Computed values

crystal, space group, case, functional, remark, result, measured
kesterite-type Cu2ZnGeS4, -, +2% (100) biaxial strain, HSE06, -, "calculated smallest direct gap 1.925 eV; energy relative to the unstrained cell 4.542 meV/atom; mean in-plane stress, positive in tension 1.879 GPa", "unstrained Cu2ZnGeS4 (I-4): band gap = 2.11 eV (10 K, optical transmission)"
hexagonal NbCu, P63/mmc, -, LDA, -, lowest optical phonon at the zone centre (negative if imaginary) 144.6 cm⁻¹, -
tetragonal ScRu2GeP, I4mm, -, r2SCAN, -, formation energy -0.9 eV per atom, -
orthorhombic HgSnSe, Cmme, at 1.5 GPa, AM05, -, density of states within about 0.2 eV of the Fermi level 0.135 states/eV per atom, -
tetragonal AgAu2PS4, I-42m, -, PET-OMat-S+D3(BJ) (machine-learned potential), -, lowest optical phonon at the zone centre (negative if imaginary) -36.51 cm⁻¹, -
tetragonal InPO4, I41/amd, -, PBEsol, -, elastic constant C33 396.8 GPa; elastic constant C44 69.60 GPa; highest zone-centre vibration of the computed cell 1026 cm⁻¹; Poisson's ratio (Hill average) 0.318; longitudinal speed of sound in a polycrystal 6.662 km/s; transverse speed of sound in a polycrystal 3.440 km/s, -
monoclinic In4SiGe3P4, Cm, -, HSE06, -, electron effective mass 0.08 electron masses, -
tetragonal Y2CuIn, P4/mmm, -, r2SCAN, -, volume 24 Å³ per atom, -
Hf2NbC3, P-3m1, -, MACE-MPA-0 (machine-learned potential), without LO-TO splitting, highest zone-center phonon 639 cm⁻¹, -
RbSi2N2I3, Pmmn, -, HSE03, -, calculated band gap 0.0 eV, -
Si4GeSn3, Cm, -1% uniaxial strain along [100], SevenNet-l3i5 (machine-learned potential), without LO-TO splitting, highest zone-center phonon 418 cm⁻¹, -
MgLiVO4, Cmcm, -, r²SCAN+D3(BJ)-ATM, -, static dielectric constant 9, static permittivity = 9.1 (microwave dielectric measurement)
monoclinic CdY4Se7, Cm, -, PBEsol, -, volume 25 Å³ per atom, -
monoclinic Mg3Zn3S2Se4, Cm, -, SevenNet-l3i5 (machine-learned potential), without LO-TO splitting, highest zone-center phonon 326 cm⁻¹, -
PdIrGe, P4/nmm, -, SCAN, -, density of states within about 0.2 eV of the Fermi level 0.628 states/eV per atom, -
tetragonal HfZrGa, P4/nmm, -, MACE-MPA-0 (machine-learned potential), -, formation energy -0.4 eV per atom, -